CdZn2In2O6 (R3m), +0.8% biaxial strain in the (11-20) plane
functional: DFT (PBEsol)
lattice parameter c: 43.42 Å
crystal density: 6.326 g/cm3
average nearest-neighbor distance ⟨dNN⟩: 2.047 Å
minimum first-shell distance around In: 1.994 Å
longest In bond length in the first coordination shell: 2.264 Å
strain component in the direction normal to (11-20): -0.885 %

PtCo3GeSi3 (R3), under biaxial strain of +0.75% in the (11-20) plane
functional: DFT (PBE)
lattice parameter c: 8.155 Å
crystal density: 8.929 g/cm3
average nearest-neighbor distance ⟨dNN⟩: 2.382 Å
minimum first-shell distance around Si: 2.363 Å
longest Si bond length in the first coordination shell: 3.036 Å
strain component in the direction normal to (11-20): -0.718 %

LuLiCs2Cl6 (R-3m), uniaxial [11-20] strain of +2.4%
functional: DFT-LDA
lattice parameter c: 35.22 Å
crystal density: 4.184 g/cm3
average nearest-neighbor distance ⟨dNN⟩: 2.685 Å
minimum first-shell distance around Cl: 2.404 Å
longest Cl bond length in the first coordination shell: 2.624 Å
mean transverse normal strain: -0.634 %

ordered Ba0.5Sr0.5NbO3 (P4/mmm), under biaxial strain of +1% in the (100) plane
functional: DFT (PBE)
lattice parameter c: 8.251 Å
crystal density: 6.045 g/cm3
average nearest-neighbor distance ⟨dNN⟩: 2.217 Å
minimum first-shell distance around O: 2.031 Å
longest O bond length in the first coordination shell: 2.094 Å
strain component in the direction normal to (100): -0.495 %

ordered Ga0.5Al0.5N (P3m1), under biaxial strain of -1.6% in the (10-10) plane
functional: DFT (PBE)
lattice parameter c: 15.19 Å
crystal density: 4.719 g/cm3
average nearest-neighbor distance ⟨dNN⟩: 1.909 Å
minimum first-shell distance around Al: 1.890 Å
longest Al bond length in the first coordination shell: 1.919 Å
strain component in the direction normal to (10-10): 0.990 %

Pb2F2ClBr (P4mm), +1.5% uniaxial strain along [100]
functional: DFT (PBE)
lattice parameter c: 7.701 Å
crystal density: 6.995 g/cm3
average nearest-neighbor distance ⟨dNN⟩: 2.764 Å
minimum first-shell distance around Pb: 2.532 Å
longest Pb bond length in the first coordination shell: 2.618 Å
mean transverse normal strain: -0.697 %

Sn6Cu5Au (P-3m1), under biaxial strain of +3% in the (10-10) plane
functional: DFT (PBEsol)
lattice parameter c: 15.68 Å
crystal density: 8.682 g/cm3
average nearest-neighbor distance ⟨dNN⟩: 2.639 Å
minimum first-shell distance around Cu: 2.541 Å
strain component in the direction normal to (10-10): -2.902 %

PtCoMn (I4mm), under biaxial strain of +1% in the (100) plane
functional: DFT (PBEsol)
lattice parameter c: 8.939 Å
crystal density: 13.57 g/cm3
average nearest-neighbor distance ⟨dNN⟩: 2.467 Å
minimum first-shell distance around Pt: 2.597 Å
longest Pt bond length in the first coordination shell: 2.951 Å
strain component in the direction normal to (100): -1.903 %

Fe2NiNO (I4mm), -2.4% biaxial strain in the (100) plane
functional: DFT (PBE)
lattice parameter c: 12.79 Å
crystal density: 6.668 g/cm3
average nearest-neighbor distance ⟨dNN⟩: 1.917 Å
minimum first-shell distance around Fe: 1.982 Å
longest Fe bond length in the first coordination shell: 2.079 Å
strain component in the direction normal to (100): 2.409 %

ordered PbSe0.25Te0.75 (R-3m), uniaxial [11-20] strain of +1.5%
functional: DFT (PBE)
lattice parameter c: 44.58 Å
crystal density: 7.858 g/cm3
average nearest-neighbor distance ⟨dNN⟩: 3.216 Å
minimum first-shell distance around Pb: 3.131 Å
longest Pb bond length in the first coordination shell: 3.283 Å
mean transverse normal strain: -0.456 %

beta-Li3N (P6_3/mmc), under biaxial strain of +0.75% in the (10-10) plane
functional: DFT-LDA
lattice parameter c: 6.206 Å
crystal density: 1.793 g/cm3
average nearest-neighbor distance ⟨dNN⟩: 2.013 Å
minimum first-shell distance around Li: 1.993 Å
longest Li bond length in the first coordination shell: 2.280 Å
strain component in the direction normal to (10-10): -0.351 %
measured: unstrained Li3N (P63/mmc): a = 3.552, c = 6.311 Å (powder, 293 K); unstrained Li3N (hexagonal, P6/mmm): density 1.27 g/cm³ (298 K)

NbTaCN (R3m), under biaxial strain of -1.5% in the (11-20) plane
functional: DFT-LDA
lattice parameter c: 15.06 Å
crystal density: 11.89 g/cm3
average nearest-neighbor distance ⟨dNN⟩: 2.144 Å
minimum first-shell distance around Ta: 2.125 Å
longest Ta bond length in the first coordination shell: 2.228 Å
strain component in the direction normal to (11-20): 1.063 %

CaPbTi2O6 (Pmm2)
functional: DFT (PBEsol)
remark: doubtful
lattice parameter c: 4.468 Å

LaCuOSe (P4/nmm), -2% uniaxial strain along [100]
functional: DFT (PBEsol)
lattice parameter c: 8.737 Å
crystal density: 7.135 g/cm3
average nearest-neighbor distance ⟨dNN⟩: 2.404 Å
minimum first-shell distance around Cu: 2.471 Å
longest Cu bond length in the first coordination shell: 2.488 Å
mean transverse normal strain: 0.652 %
measured: unstrained LaCuOSe (P4/nmm): a = 4.067, c = 8.801 Å

Al5Rh2 (P6_3/mmc), under biaxial strain of +0.5% in the (10-10) plane
functional: DFT (PBEsol)
lattice parameter c: 7.868 Å
crystal density: 5.343 g/cm3
average nearest-neighbor distance ⟨dNN⟩: 2.463 Å
minimum first-shell distance around Al: 2.437 Å
longest Al bond length in the first coordination shell: 3.088 Å
strain component in the direction normal to (10-10): -0.360 %
measured: unstrained Al5Rh2 (hexagonal, P63/mmc): c = 7.854 Å (X-ray powder diffraction)

In4S (P-42_1c)
functional: DFT (PBEsol)
remark: doubtful
lattice parameter c: 6.497 Å